DFT results

Crystal & Symmetry & Case & Theory & Remark & Result & experiment \\
\hline
In1 Ni2 Ti1 & #225 & - & rev-vdW-DF2 & - & atomic volume 14.1 Å³ per atom & - \\
Ca2TiCrO6 & P4/mmm & - & PET-OMat-S (machine-learned potential) & without LO-TO splitting & ω_max(Γ) 692 cm⁻¹ & - \\
3C-silicon carbide & #216 & external pressure of 7.5 GPa & LDA & - & atomic volume 9.8 Å³ per atom & SiC (F-43m) at ambient pressure: volume 10.35 Å³/atom (diffraction) \\
Nb1 O4 Ru1 & #119 & - & MACE-MPA-0 (machine-learned potential) & - & structural energy difference relative to the Cmmm form 49.65 meV atom⁻¹ & - \\
Al3 As8 B5 & #156 & - & MACE-MPA-0 (machine-learned potential) & doubtful: it includes the strain energy of another functional's geometry & heat of formation 0.21 eV atom⁻¹ & - \\
Hf2 S3 Se3 Ta1 & #156 & biaxially strained by -3.6% in the (0001) plane & PBE+rVV10L & - & average DOS within approximately ±0.2 eV of the Fermi level 0.313 states/eV per atom & - \\
SnBi4Te7 & P-3m1 & - & LDA & - & atomic volume 32.6 Å³ per atom & - \\
Ca1 O8 Pt3 Zn1 & #160 & - & PBE & doubtful & hole effective mass mh* harmonically averaged over directions 3.665 m_e & - \\
Fe1 Mn1 Ni3 Pd3 & #38 & biaxially strained by +1.5% in the (001) plane & RPBE & - & atomic volume 13.7 Å³ per atom & - \\
TiNbS4 & P-4m2 & - & MACE-MPA-0 (machine-learned potential) & without LO-TO splitting & ω_max(Γ) 252 cm⁻¹ & - \\
Sb2S3 & R-3m & -0.75% biaxial strain in the (0001) plane & r2SCAN+D4 & - & ΔE vs. the undeformed cell 1.025 meV atom⁻¹; mean biaxial stress (tension positive) -0.883 GPa & - \\
Ti3GeO8 & Cmmm & +2.4% biaxial strain in the (010) plane, other dimensions held & PBE & - & mean nearest-neighbor separation 1.966 angstrom; shortest Ge–neighbor distance in the first coordination shell 1.931 angstrom; longest Ge–X distance (X = first-shell neighbor) 2.028 angstrom & - \\
CaMgF4 & Cmcm & - & PBE+D3 & - & structural energy difference relative to the Pmn21 form 13.60 meV atom⁻¹ & - \\
Cd1 Mg2 O6 Zn3 & #8 & - & PBEsol & - & heat of formation -1.76 eV atom⁻¹ & - \\
Au4 Li12 O11 S1 & #38 & -0.75% uniaxial strain parallel to [010] & PBE0@PBE & - & calculated band gap 3.62 eV & - \\
LaAs (lanthanum arsenide) & #194 & relaxed from the NiAs structure type & PBE & doubtful & average DOS within approximately ±0.2 eV of the Fermi level 0.094 states/eV per atom & - \\
Mn1 Se4 Sr1 Ti1 & #74 & - & PET-OMat-S (machine-learned potential) & - & incompressibility 46 GPa & - \\
Hf3 N5 V2 & #71 & at the lattice parameters of Hf3Zr2N5 & PBEsol & - & mean nearest-neighbor separation 2.219 angstrom; ⟨d⟩ from the V site to its 6 NNs 2.232 angstrom & - \\
Ba1 Cs1 I3 & #221 & - & PBE & - & lowest zone-center optical phonon frequency (negative if imaginary) -26.03 cm⁻¹; ⟨ε∞⟩ 2.926; n_avg (long-wavelength limit, mean over directions) 1.710; optical anisotropy Δn (ne − no) 0.000 & - \\
Al1 Ga1 N2 & #160 & external pressure of 0.5 GPa & HSE06@PBE & - & calculated band gap 3.83 eV & - \\
Al3 In1 P4 & #215 & -0.5% uniaxial strain parallel to [001] & PBE & - & calculated band gap 1.71 eV & - \\
ZrTe2 (zirconium ditelluride) & #164 & external pressure of 6 GPa & PBE+D3(BJ) & - & lattice constant a 3.714 angstrom; cell parameter along the c axis 6.320 angstrom; crystallographic density Dx 7.618 g/cc; mean nearest-neighbor separation 2.837 angstrom; shortest Zr–neighbor distance in the first coordination shell 2.837 angstrom; longest Zr–X distance (X = first-shell neighbor) 2.837 angstrom & ZrTe2 (P-3m1) at ambient pressure: density 6.38 g/cm³; ZrTe2 (octahedral, P-3m1) at ambient pressure: a = 3.95, c = 6.63 Å (metal-rich sample) \\
O8 Ti3 V1 & #115 & external pressure of 7.5 GPa & PBEsol & - & average DOS within approximately ±0.4 eV of the Fermi level 0.236 states/eV per atom; spin polarization P close to the Fermi level 77.89 %; largest on-site spin moment 0.871 Bohr magnetons & - \\
ReNCl4 (rhenium nitride tetrachloride) & #79 & - & rev-vdW-DF2 & - & atomic volume 22.4 Å³ per atom & - \\
Co1 Ni3 Si8 & #47 & - & GFN1-xTB (tight binding) & - & atomic volume 14.5 Å³ per atom & - \\
In2 N5 Sc3 & #12 & uniaxial strain ∥ [001]: -2.25%, transverse dimensions constant & PET-OMat-S+D3(BJ) (machine-learned potential) & - & ΔE vs. the undeformed cell 6.846 meV atom⁻¹; σ_uniaxial (tensile > 0) -8.430 GPa & - \\
Al1 Ga1 P2 & #115 & at the lattice parameters of GaAlAs2 & MACE-MPA-0 (machine-learned potential) & - & second-order elastic constant C44 45.91 GPa & - \\
Pd4Au3Ag & C2/m & - & PBE & - & atomic volume 16.5 Å³ per atom & - \\
TiMn2 & P63/mmc & +2.4% biaxial strain in the (0001) plane, other dimensions held & PBE & - & average DOS within approximately ±0.4 eV of the Fermi level 1.280 states/eV per atom; spin polarization P close to the Fermi level 19.37 %; largest on-site spin moment 0.819 Bohr magnetons; ΔE vs. the undeformed cell 19.46 meV atom⁻¹; mean biaxial stress (tension positive) 9.951 GPa & - \\
Ga2 In1 O6 Sc1 & #156 & - & r2SCAN0 & - & calculated minimum direct band gap 4.770 eV & - \\
Al2 O2 Te1 & #139 & - & PBEsol & - & average DOS within approximately ±0.2 eV of the Fermi level 0.302 states/eV per atom & - \\
Ag1 Mg1 Ni1 Y2 & #65 & biaxially strained by +1.5% in the (100) plane & BLYP & - & ΔE vs. the undeformed cell 3.363 meV atom⁻¹; mean biaxial stress (tension positive) 1.513 GPa & - \\